BiSbSTe2 (space group R3m); PBE+D3(BJ); volume per atom 29.4 Å3/atom
lithium aluminum disulfide (space group P3m1, no. 156), (11-20) facet, 5.6 Å film; PET-MAD-S 1.6 (machine-learned potential); surface energy 0.40 J m-2
NbS4Sn (space group P-3m1, no. 164), In(Sn) center, 1 in 4; LDA; D(E) averaged from about 0.4 eV below to about 0.4 eV above EF 0.432 states/eV per atom
AlGaO3 (space group Cm, no. 8), Cd(Ga) center (4-fold site), 1 in 6; PBEsol; energy of substitution 4.85 eV
NiPd, (110) slab, about 8 Å thick ({100} on the underlying cubic axes), with Au for the outermost Ni; optB88-vdW; vacuum work function 5.53 eV
alpha-cristobalite silicon dioxide; GLLB-SC; calculated direct gap Eg,dir 9.832 eV [experiment: SiO2 (P42/mnm): optical gap 8.75 eV (single crystal, 290 K, optical absorption threshold)]
zinc, (10-10) slab, about 11 Å thick, with Pb for the outermost Zn; PBEsol; avg. NN distance rNN 2.586 angstrom; thickness between the outermost atoms 10.82 angstrom; nearest-neighbour separation between a substitutional atom and the host film 3.301 angstrom
molybdenum(VI) oxide-II (space group P21/m, no. 11); HSE06@PBE; calculated direct gap Eg,dir 4.280 eV [experiment: MoO3 (orthorhombic alpha-MoO3, Pnma): smallest direct gap 3.2 eV (nanostructure, diffuse reflectance spectroscopy)]
NbSe4W, Bi(Nb) center in a sheet, 16.7% Bi; r2SCAN; thickness between the outermost atoms 3.410 angstrom; average distance from the dopant site to its 6 nearest neighbors 2.822 angstrom; areal strain based on area per atom 2.200 %
GaInTe2 (space group I4/mcm, no. 140), Zn(Ga) center, 1 in 8; PBEsol; cell length a 8.184 angstrom; lattice parameter c 6.674 angstrom; average distance from the dopant site to its 4 nearest neighbors 2.673 angstrom; volume change per atom -1.747 %
As2Se3, neutral Se vacancy (site 2 of 3) in a sheet, 30-atom cell, As-rich; PET-OMat-S (machine-learned potential); formation energy E_f 1.24 eV
Pt2S2SeTe (space group Pm, no. 6), I(Te) center, 1 in 4; r²SCAN+rVV10; D(E) averaged from about 0.4 eV below to about 0.4 eV above EF 0.266 states/eV per atom
Mg5S4Te (space group R-3m, no. 166), (11-20) facet, 3.8 Å film; PBEsol; ionization potential 5.18 eV
Al4SSeTe2, two-dimensional crystal; HSE06; calculated energy band gap 1.91 eV
As2BaGa2 (space group P21/c, no. 14), (010) facet, 4.9 Å film; HSE06@PBE; electron affinity χ 2.73 eV
SnSO4 (space group Pnma), sheet, 1 layer; rev-vdW-DF2; calculated energy band gap 4.38 eV
SrAl4 (space group I4/mmm), In substituting for Al (4-fold site), 1 in 20; WC (remark: doubtful: it includes the strain energy of another functional's geometry); energy of substitution 0.02 eV
S7SeZr4, two-dimensional crystal; r2SCAN; ionization potential 6.65 eV
lanthanum yttrium oxide (space group P3m1, no. 156), Pb(Y) center, 1 in 6; PBEsol; cell length a 3.798 angstrom; lattice parameter c 5.913 angstrom; average distance from the dopant site to its 4 nearest neighbors 2.281 angstrom; volume change per atom 0.998 %
TlGaSSe (space group P-6m2), Fe substituting for Ga, 1 in 8; LDA (remark: doubtful: the moment doesn't fit the electron count, so bands are partly filled on this k-mesh); net magnetic moment of the simulation cell (spin only) 3.223 Bohr magnetons; maximum atom-resolved spin moment 2.817 Bohr magnetons
ScCuSi (space group P-62m), (10-10) surface, 5.5 Å film; r2SCAN; vacuum work function 3.31 eV
Be2O5Zn3 (space group Imm2, no. 44); PBEsol; volume per atom 9.6 Å3/atom
STO (space group Pm, no. 6), O(i)^{0} center, 30-atom cell, from the pure elements; PBEsol; formation energy E_f 1.33 eV
KF (space group Fm-3m), (001) surface, 13.6 Å film; HSE06@PBE; ionization potential 7.79 eV [experiment: KF (Fm-3m): ionisation energy 10.44 eV (photoelectric threshold)]
Ag3BrCl2 (space group Immm, no. 71), (100) facet, 4.0 Å film; PET-MAD-S 1.6+D3(BJ) (machine-learned potential); surface energy 0.33 J m-2
lithium calcium silicate (space group I-42m, no. 121); MACE-MPA-0 (machine-learned potential); volume per atom 10.7 Å3/atom [experiment: volume 10.33 Å³/atom (diffraction)]
CaS2Se2Sn3 (space group P4/mmm, no. 123); r2SCAN; calculated energy band gap 0.00 eV
Co4Ir (space group C2/m, no. 12), (001) facet, 5.4 Å film; PET-OMat-S (machine-learned potential); surface energy 2.71 J m-2
Ba2LaO6Ta (space group R-3, no. 148), Hf(Ta) center, 1 in 4; PBEsol; net magnetic moment of the simulation cell (spin only) 1 Bohr magnetons; maximum atom-resolved spin moment 0.124 Bohr magnetons
CoSc2 (space group I4/mcm, no. 140), (101) facet, 10.5 Å film; PBE; vacuum work function 3.42 eV
CaGe (space group Cmcm); PBE (remark: doubtful: it includes the strain energy of another functional's geometry); ΔHf -0.62 eV atom⁻¹
Hf3N5Zr2 (space group C2/m, no. 12), O(N) center (site 3 of 3), 10% O; PW91; D(E) averaged from about 0.4 eV below to about 0.4 eV above EF 0.315 states/eV per atom